DFT results

## Hf3N4Nb in P-1, no. 2, C2/m order with 42% unlike pairs
PET-MAD-S 1.6 (machine-learned potential) results
volume: 11.5 Å³/atom

## CoFe in Cm, no. 8, +2.4% uniaxial strain along [100]
GGA-PBEsol results
volume: 11.0 Å³/atom
measured: unstrained CoFe (Pm-3m): volume 11.66 Å³/atom (diffraction)

## As4Ga3In3P2 in Cm, no. 8
GGA-PBEsol results
volume: 24.5 Å³/atom

## HfPtSe4 in P-3m1, -1.5% biaxial strain in the (0001) plane
rev-vdW-DF2 results
volume: 22.8 Å³/atom

## C5Ta4W in R-3m, no. 166, +0.75% biaxial strain in the (0001) plane
MACE-MPA-0 (machine-learned potential) results
volume: 11.1 Å³/atom

## Cs2CuI6In in Fm-3m, no. 225
PET-MAD-S 1.6 (machine-learned potential) results
volume: 39.5 Å³/atom

## F10HfPb3 in Pmmm, no. 47
GGA-PBE results
volume: 14.5 Å³/atom

## As2PPd4SbSr2 in P4mm, no. 99, +0.8% biaxial strain in the (100) plane
GGA-PBEsol results
volume: 20.4 Å³/atom

## Si2CGe in Pmn21, -0.75% biaxial strain in the (001) plane
TPSS results
volume: 14.8 Å³/atom

## Ti2W3 in Fmmm, -1.5% biaxial strain in the (010) plane
PET-MAD-S 1.6 (machine-learned potential) results
volume: 15.8 Å³/atom

## ordered W0.5Mo0.5Te2 in P2_1/m, no. 11
PBE+D3(BJ) results
volume: 24.5 Å³/atom

## MoCSi in I4mm, +1% biaxial strain in the (001) plane
PET-MAD-S 1.6 (machine-learned potential) results
volume: 12.5 Å³/atom

## CHfN3Zr3 in R3m, no. 160
PET-MAD-S 1.6 (machine-learned potential) results
volume: 12.3 Å³/atom

## MoTaW in Fmm2, no. 42, +0.8% biaxial strain in the (001) plane
PET-OMat-S (machine-learned potential) results
volume: 16.8 Å³/atom

## Sn3Ge5 in P3m1, +1% uniaxial strain along [1-100]
GFN1-xTB (tight binding) results
volume: 27.4 Å³/atom

## Al5CoNi2Pt2 in C2/m, no. 12, +1.6% uniaxial strain along [010]
PET-OMat-S (machine-learned potential) results
volume: 13.2 Å³/atom